With DFT (LDA), we obtain for magnesium oxide (MgO) [#136] (remark: without LO-TO splitting) a highest-frequency Γ mode without LO–TO splitting of 624 cm-1. When MgO (rocksalt, Fm-3m) is measured, the highest zone-centre phonon is 401 cm⁻¹ (powder, IR absorption).
Calculations on Ti₂BaSb₂S [#123] with PET-OMat-S (machine-learned potential) (remark: without LO-TO splitting) yield a highest-frequency Γ mode without LO–TO splitting of 407 cm-1.
With DFT-PBEsol, we obtain for ordered In₀.₅Al₀.₅P₀.₅As₀.₅ [#25] (remark: without LO-TO splitting) a highest-frequency Γ mode without LO–TO splitting of 399 cm-1.
Calculations on MoSi2-type CuHf₂ (under biaxial strain of -0.8% in the (001) plane) with DFT-PBEsol (remark: without LO-TO splitting) yield a highest-frequency Γ mode without LO–TO splitting of 162 cm-1.
Calculations on Al₃Sc₂InN₆ [#38] with PET-OMAD-S+D3(BJ) (machine-learned potential) (remark: without LO-TO splitting) yield a highest-frequency Γ mode without LO–TO splitting of 693 cm-1.
With DFT-PBEsol, we obtain for a sheet of ordered InSe₀.₅S₀.₅ (remark: without LO-TO splitting) a highest-frequency Γ mode without LO–TO splitting of 287 cm-1.
Calculations on 1T-platinum disulfide with rev-vdW-DF2 (remark: without LO-TO splitting) yield a highest-frequency Γ mode without LO–TO splitting of 326 cm-1. As measured, PtS2 (P-3m1) has a highest zone-centre phonon of 343 cm⁻¹ (film, Raman).
With PET-OMAD-S (machine-learned potential), we obtain for SnScSe₂I [#119] (remark: without LO-TO splitting) a highest-frequency Γ mode without LO–TO splitting of 253 cm-1.
With PET-OMAD-S+D3(BJ) (machine-learned potential), we obtain for nantokite (copper(I) chloride) (remark: without LO-TO splitting) a highest-frequency Γ mode without LO–TO splitting of 189 cm-1. As measured, CuCl (F-43m) has a highest zone-centre phonon of 173 cm⁻¹ (single crystal, 80 K, Raman).
Calculations on ordered W₀.₅Mo₀.₅SSe [#187] (+1% (0001) biaxial strain, out-of-plane dimension fixed) with PBE+D3(BJ) (remark: without LO-TO splitting) yield a highest-frequency Γ mode without LO–TO splitting of 450 cm-1.
With r²SCAN+rVV10, we obtain for Pb₃BPO₃ [#194] (remark: without LO-TO splitting) a highest-frequency Γ mode without LO–TO splitting of 1198 cm-1.
With PET-MAD-S 1.6 (machine-learned potential), we obtain for NbP [I41md] (-3% biaxial strain in the (001) plane, other dimensions held) (remark: without LO-TO splitting) a highest-frequency Γ mode without LO–TO splitting of 409 cm-1. When unstrained NbP (I41md) is measured, the highest zone-centre phonon is 391 cm⁻¹ (single crystal, Raman at room temperature).
With PET-OMat-S (machine-learned potential), we obtain for TiCo₂Nb [#123] (remark: without LO-TO splitting) a highest-frequency Γ mode without LO–TO splitting of 280 cm-1.
With r²SCAN+D3(BJ), we obtain for LiKSe [#129] (+0.8% [100] uniaxial strain) (remark: without LO-TO splitting) a highest-frequency Γ mode without LO–TO splitting of 380 cm-1.
Calculations on HfSiC₂ [#160] with DFT-r2SCAN (remark: without LO-TO splitting) yield a highest-frequency Γ mode without LO–TO splitting of 789 cm-1.
With DFT (LDA), we obtain for NbTiSi₂ [#47] (+1.5% [010] uniaxial strain) (remark: without LO-TO splitting) a highest-frequency Γ mode without LO–TO splitting of 403 cm-1.
Calculations on AlGaNP [#156] (under biaxial strain of -1% in the (101̄0) plane) with DFT-PBEsol (remark: without LO-TO splitting) yield a highest-frequency Γ mode without LO–TO splitting of 678 cm-1.
With GFN1-xTB (tight binding), we obtain for zinc-blende InAs [F-43m] (+6.75% shear strain between [001] and [110]) (remark: without LO-TO splitting) a highest-frequency Γ mode without LO–TO splitting of 230 cm-1. As measured, unstrained InAs (zincblende, F-43m) has a highest zone-centre phonon of 217.4 cm⁻¹ (300 K, polarized micro-Raman).
Calculations on Ti₂LaKO₆ [#25] with SevenNet-0 (machine-learned potential) (remark: without LO-TO splitting) yield a highest-frequency Γ mode without LO–TO splitting of 686 cm-1.
Calculations on Mg3ZnO4 [R-3m] (+1% uniaxial strain along [11-20]) with rigid-ion Morse (force field) (remark: without LO-TO splitting) yield a highest-frequency Γ mode without LO–TO splitting of 713 cm-1.
With DFT-PBE, we obtain for ordered Hg₀.₅Zn₀.₅Te [#156] (in the unit cell of CdZnTe₂) (remark: without LO-TO splitting) a highest-frequency Γ mode without LO–TO splitting of 164 cm-1.
With SevenNet-0 (machine-learned potential), we obtain for SnGeSiTe₆ [#9] (remark: doubtful: it relaxed to a cell whose proportions differ from the given one's by over 8%; without LO-TO splitting) a highest-frequency Γ mode without LO–TO splitting of 324 cm-1.
Calculations on orthorhombic ytterbium dihydride with DFT-PBEsol (remark: without LO-TO splitting) yield a highest-frequency Γ mode without LO–TO splitting of 1233 cm-1.
Calculations on ordered CsCl₀.₈I₀.₂ [#123] with DFT-PBE (remark: without LO-TO splitting) yield a highest-frequency Γ mode without LO–TO splitting of 139 cm-1.
Calculations on SnHfS₂Se₂ [#156] with SevenNet-l3i5+D3(BJ) (machine-learned potential) (remark: without LO-TO splitting) yield a highest-frequency Γ mode without LO–TO splitting of 314 cm-1.
Calculations on ZB indium phosphide with PET-OMat-S (machine-learned potential) (remark: without LO-TO splitting) yield a highest-frequency Γ mode without LO–TO splitting of 284 cm-1. Experiment gives it a highest zone-centre phonon of 302 cm⁻¹ (zinc blende, confocal micro-Raman).
With DFT-r2SCAN, we obtain for ordered Cs₀.₅K₀.₅ [#221] (under biaxial strain of -2% in the (001) plane) (remark: without LO-TO splitting) a highest-frequency Γ mode without LO–TO splitting of 56 cm-1.
With MACE-MPA-0 (machine-learned potential), we obtain for Ga₂Al₂Fe₇ [#187] (remark: without LO-TO splitting) a highest-frequency Γ mode without LO–TO splitting of 384 cm-1.
With DFT-PBE, we obtain for PdInAl [F-43m] (remark: without LO-TO splitting) a highest-frequency Γ mode without LO–TO splitting of 200 cm-1.
With PET-OMat-S+D3(BJ) (machine-learned potential), we obtain for GaScYN₃ [#44] (remark: without LO-TO splitting) a highest-frequency Γ mode without LO–TO splitting of 585 cm-1.
With SevenNet-0 (machine-learned potential), we obtain for AgSbZr₂O₆ [#123] (remark: without LO-TO splitting) a highest-frequency Γ mode without LO–TO splitting of 734 cm-1.
Calculations on titanium dioxide (TiO₂) [#227] (under biaxial strain of -0.75% in the (110) plane) with DFT-PBEsol (remark: without LO-TO splitting) yield a highest-frequency Γ mode without LO–TO splitting of 997 cm-1. In experiments on unstrained TiO2 (rutile, P42/mnm), the highest zone-centre phonon is 826 cm⁻¹ (single crystal, B2g mode).